| Compound | Space group | System | Method | Remark | Result | measured |
|---|---|---|---|---|---|---|
| Zn2InGa3O8 | R-3m | - | DFT-r2SCAN | - | enthalpy of formation -1.92 eV per atom | - |
| Zn2ZrO4 | C2/m | - | DFT-HSE06 | - | calculated bandgap energy 4.69 eV | - |
| V5RhSi2 | P-4m2 | - | DFT-PBEsol | - | lowest Γ-point phonon frequency excluding acoustic modes (imaginary reported as negative) 179.2 cm^-1; ρ_ph(300 K) in the ab plane 37.23 micro-ohm cm; ρ_ph(300 K) along c 39.29 micro-ohm cm; electron-phonon coupling constant λ 0.525; electron MFP at 300 K 3.017 nm | - |
| AuF2 | Cmce | - | vdW-DF2 | - | electronic DOS in a window of about ±0.4 eV centered on the Fermi energy 0.484 states/eV per atom | - |
| CaCu5-type SrPt5 | - | - | PET-OMat-S (machine-learned potential) | - | volume 19.1 Å3/atom | volume 18.35 Å³/atom (diffraction) |
| InGaAlN3 | Pmm2 | - | DFT-PBEsol | - | electron effective mass 0.15 mₑ | - |
| palmierite-type Ba3V2O8 | - | under uniaxial strain of +1.5% in the [1-100] direction | DFT-PBEsol | without LO-TO splitting | highest phonon wavenumber at q = 0 (without LO–TO splitting) 862 cm^-1 | - |
| NiW3B4 | Cm | - | DFT-HSE06 | - | electronic DOS in a window of about ±0.4 eV centered on the Fermi energy 0.255 states/eV per atom; largest normal-mode wavenumber at the simulation cell's Brillouin-zone center 762.8 cm^-1 | - |
| Zr5TiZn2In4 | I4/mmm | - | PET-OMat-S (machine-learned potential) | - | B_0 92 GPa | - |
| Ru2Ga3 | I4/mmm | +1.5% [100] uniaxial strain, lateral dimensions fixed | DFT-r2SCAN | - | calculated bandgap energy 0.00 eV | - |
| Zr6PtSb2 | P-62m | ε_biax = +3.6% in the (11-20) plane | MS-B86bl | - | volume 22.8 Å3/atom | - |
| LiCu3 | Pm-3m | - | vdW-DF2 | - | volume 13.3 Å3/atom | - |
| HfTa2N | P4/nmm | at p = 4 GPa | DFT-HSE06 | - | volume 14.9 Å3/atom | - |
| ScSb3Se4Te2 | Cm | - | MACE-MPA-0+D3(BJ) (machine-learned potential) | - | volume 28.0 Å3/atom | - |
| HfZr2VN4 | Pmmm | - | DFT (LDA) | - | calculated bandgap energy 0.00 eV | - |
| SnSi7 | P3m1 | - | DFT-PBEsol | doubtful | κ_L,c(300 K) 13.69 W/(m K) | - |
| InGa2Al2N5 | I-4m2 | - | DFT-PBEsol | doubtful | directional harmonic mean hole mass ⟨1/m_h*⟩⁻¹ 0.498 mₑ | - |
| VNi6Bi | P4/mmm | ε_biax = -2% in the (001) plane | DFT-r2SCAN | doubtful: the average over energy may be far from the value at the Fermi level itself, and can even change the other way | electronic DOS in a window of about ±0.2 eV centered on the Fermi energy 0.728 states/eV per atom | - |
| EuB2 | I4/mmm | lattice parameters set to EuC2 values | PET-OMat-S (machine-learned potential) | without LO-TO splitting | highest phonon wavenumber at q = 0 (without LO–TO splitting) 1093 cm^-1 | - |
| In4Ga3P3As4 | R3m | +3% uniaxial strain along [0001] | PBE0 | - | calculated lowest direct band-gap energy E_dir 1.077 eV; strain-induced change in total energy 8.553 meV/atom; uniaxial stress σ (positive in tension) 3.676 GPa | - |
| Lu3Ni2O6 | I4/mmm | - | DFT-PBEsol | - | volumetric mass density 9.955 g cm⁻³; avg. NN distance r_NN 2.035 Å; unit cell dimension a 3.755 Å; c 17.47 Å; average distance from the Lu site to its first coordination shell 2.283 Å | - |
| Y2O | Fddd | - | r2SCAN+D3(BJ)-ATM | - | volume 20.0 Å3/atom | - |
| In2AlP2As | P3m1 | - | N12 | - | directional harmonic mean hole mass ⟨1/m_h*⟩⁻¹ 0.210 mₑ; arithmetic mean of the Voigt and Reuss shear moduli 37.62 GPa; Young's modulus (Voigt–Reuss–Hill average) 96.03 GPa; single-crystal elastic constant C11 129.3 GPa; single-crystal elastic constant C12 46.88 GPa | - |
| hexagonal Mn3Ge | P63/mmc | ε_biax = +2.4% in the (11-20) plane | DFT-r2SCAN | - | lowest Γ-point phonon frequency excluding acoustic modes (imaginary reported as negative) 107.6 cm^-1 | - |